First-principles data

tetragonal lead titanium oxide (space group P4mm), uniaxial [100] strain of -1.5% | GW (G₀W₀@PBEsol) | calculated band-gap energy 3.86 eV
3R-calcium digermanide (space group R-3m) | DFT (PBE) | near-Fermi-level density of states (DOS, window half-width ≈ 0.2 eV) 0.171 states/eV per atom | avg. Fermi velocity v_F 4.590 10⁵ m/s | orientationally averaged unscreened plasma frequency 2.010 eV | in-plane Drude plasma frequency 1.766 eV | Drude ħω_p (c-axis component) 2.426 eV | mean ρ_0 × λ over crystal directions 65.10 10⁻¹⁶ Ω m²
Fe5La3O14Sn (space group P321) | PBE+U | maximum atom-resolved spin moment 4.230 μB
LaAgOS (space group P3m1), -1.6% biaxial strain in the (0001) plane | RPBE | calculated band-gap energy 0.21 eV
Mg2Cu5 (space group I4/mmm) | PET-MAD-S 1.6 (machine-learned potential) | lowest optical-branch frequency at the BZ center (negative for an imaginary mode) 100.1 1/cm
Co3FeMnPd3 (space group Pmmm), under +1.5% shear between [100] and [001] | DFT-LDA | near-Fermi-level density of states (DOS, window half-width ≈ 0.2 eV) 1.272 states/eV per atom | electron spin polarization in an energy window around E_F -2.84 % | maximum atom-resolved spin moment 2.849 μB | strain-induced change in total energy 1.182 meV per atom | tangential stress 2.111 GPa
B2 NiAl (space group Pm-3m) | PBE+SOC | near-Fermi-level density of states (DOS, window half-width ≈ 0.2 eV) 0.408 states/eV per atom | avg. Fermi velocity v_F 7.058 10⁵ m/s
ScInN2 (space group R-3m), +2% biaxial strain in the (0001) plane | DFT (PBEsol) | lowest optical-branch frequency at the BZ center (negative for an imaginary mode) 99.15 1/cm
O8Ti3Zr (space group C2/m), +2% biaxial strain parallel to (001) | DFT-LDA | longest Zr–X distance (X = first-shell neighbor) 2.078 Å | (001) out-of-plane strain -2.540 %
2H-gallium monophosphide, (10-10)-plane biaxial strain: +2%, cell clamped out of plane | DFT (PBEsol) (remark: without LO-TO splitting) | highest Γ-point phonon frequency 345 1/cm; vs measured: unstrained GaP (F-43m): highest zone-centre phonon 364.2 cm⁻¹ (far-infrared ellipsometry)
CdO6Sn2Zn (space group R3) | SevenNet-l3i5 (machine-learned potential) | lowest optical-branch frequency at the BZ center (negative for an imaginary mode) 97.14 1/cm
Cu4Se3Tl (space group P4/mmm) | r2SCAN meta-GGA | formation energy from the elements -0.25 eV/atom